DFT results

* tetragonal Li2BaGeS4 [#121]: HSE06 calculated Eg 3.22 eV [lab value: band gap = 3.66 eV (powder)]
* layered Cs3Sb2I9: HSE06 calculated Eg 1.83 eV [lab value: band gap = 2.05 eV (layered perovskite)]
* orthorhombic Tl2AgSeBr [#62]: HSE06+D3 calculated Eg 1.48 eV
* rhombohedral HoBiO3 [#161]: HSE06 (remark: 4f levels left out) calculated Eg 4.30 eV